First-principles data

With PBEsol, we obtain for ordered InP0.5As0.5 (P-4m2, tetragonal) (-1% uniaxial strain along [001]) (remark: without LO-TO splitting) a highest zone-center phonon of 298 cm-1. Calculations on half-Heusler BiPtY (+1.6% uniaxial strain along [001], other dimensions held) with MACE-MPA-0+D3(BJ) (machine-learned potential) (remark: without LO-TO splitting) yield a highest zone-center phonon of 152 cm-1. Calculations on AgNaSe (P4/nmm, tetragonal) with PBEsol (remark: without LO-TO splitting) yield a highest zone-center phonon of 169 cm-1. With PBE, we obtain for beta-quartz GeO2 (remark: without LO-TO splitting) a highest zone-center phonon of 974 cm-1. When GeO2 (rutile, P42/mnm) is measured, the highest zone-centre phonon is 870 cm⁻¹ (B2g Raman). With LDA, we obtain for hexagonal-diamond Ge (P63/mmc, hexagonal) (+3.6% biaxial strain in the (0001) plane, other dimensions held) (remark: without LO-TO splitting) a highest zone-center phonon of 283 cm-1. Measurements on unstrained Ge (4-layer polytype, P63/mmc) find a highest zone-centre phonon of 299 cm⁻¹ (powder, Raman). With SevenNet-0+D3(BJ) (machine-learned potential), we obtain for AlSc6N7 (Immm, orthorhombic) (remark: without LO-TO splitting) a highest zone-center phonon of 711 cm-1. Calculations on NiRuSi2 (P21, monoclinic) (+0.8% biaxial strain in the (100) plane) with LDA (remark: without LO-TO splitting) yield a highest zone-center phonon of 443 cm-1. With PET-OMat-S (machine-learned potential), we obtain for TaSi4C5 (P3m1, trigonal) (remark: without LO-TO splitting) a highest zone-center phonon of 848 cm-1. With MACE-MPA-0 (machine-learned potential), we obtain for MgHg4O5 (R3m) (remark: without LO-TO splitting) a highest zone-center phonon of 543 cm-1. With PBE, we obtain for PbGe (F-43m, cubic) (on the lattice of SnGe) (remark: without LO-TO splitting) a highest zone-center phonon of 197 cm-1. With LDA, we obtain for TiSi (Cmmm, orthorhombic) (remark: without LO-TO splitting) a highest zone-center phonon of 369 cm-1. Calculations on SrB6 (Pm-3m, cubic) with PBEsol (remark: doubtful: differences from other cells or methods may come from unequal k-meshes, smearings or other settings; without LO-TO splitting) yield a highest zone-center phonon of 1224 cm-1. Calculations on β-tin Si (I41/amd, tetragonal) (+2% biaxial strain in the (001) plane, other dimensions held) with PET-OMAD-S (machine-learned potential) (remark: without LO-TO splitting) yield a highest zone-center phonon of 301 cm-1. Experimentally, unstrained Si (diamond cubic, Fd-3m) has a highest zone-centre phonon of 520 cm⁻¹ (single crystal, micro-Raman). Calculations on TiBiO3 (R3m, rhombohedral) with SevenNet-0 (machine-learned potential) (remark: without LO-TO splitting) yield a highest zone-center phonon of 483 cm-1. With GFN1-xTB (tight binding), we obtain for ZrSi5N8 (F-43m) (remark: without LO-TO splitting) a highest zone-center phonon of 889 cm-1. With PBEsol, we obtain for tetragonal TiBaO3 (+2.4% uniaxial strain along [110]) (remark: without LO-TO splitting) a highest zone-center phonon of 507 cm-1. When unstrained TiBaO3 (P4mm) is measured, the highest zone-centre phonon is 515 cm⁻¹ (single crystal, Raman). Calculations on Li5Cl4Br (I4/mmm) with PBEsol (remark: without LO-TO splitting) yield a highest zone-center phonon of 368 cm-1. In experiments on LiBr0.2Cl0.8 (alloy, Fm-3m), the highest zone-centre phonon is 189 cm⁻¹ (film, 295 K, far-infrared transmission minimum). With PBE, we obtain for AgKBr2 (P-3m1, trigonal) (remark: without LO-TO splitting) a highest zone-center phonon of 138 cm-1. Calculations on PbSi7C8 (P3m1, trigonal) with MACE-MPA-0 (machine-learned potential) (remark: without LO-TO splitting) yield a highest zone-center phonon of 852 cm-1. Calculations on wurtzite Si0.5Ge0.5 (+3.6% biaxial strain in the (0001) plane) with GFN1-xTB (tight binding) (remark: without LO-TO splitting) yield a highest zone-center phonon of 313 cm-1. Measurements on Si0.5Ge0.5 (diamond-type random alloy, Fd-3m) find a highest zone-centre phonon of 490 cm⁻¹ (film, 300 K, Raman scattering). With PET-OMat-S (machine-learned potential), we obtain for Zr2AsN2 (I4/mmm, tetragonal) (at 2 GPa) (remark: without LO-TO splitting) a highest zone-center phonon of 697 cm-1. With SevenNet-l3i5 (machine-learned potential), we obtain for Nb4RbO5F (P4/mmm, tetragonal) (remark: without LO-TO splitting) a highest zone-center phonon of 560 cm-1. With PBEsol, we obtain for AlGaInP3 (P3m1, trigonal) (remark: without LO-TO splitting) a highest zone-center phonon of 430 cm-1. Calculations on Pb2YNbO6 (Fm-3m) with r2SCAN (remark: without LO-TO splitting) yield a highest zone-center phonon of 845 cm-1.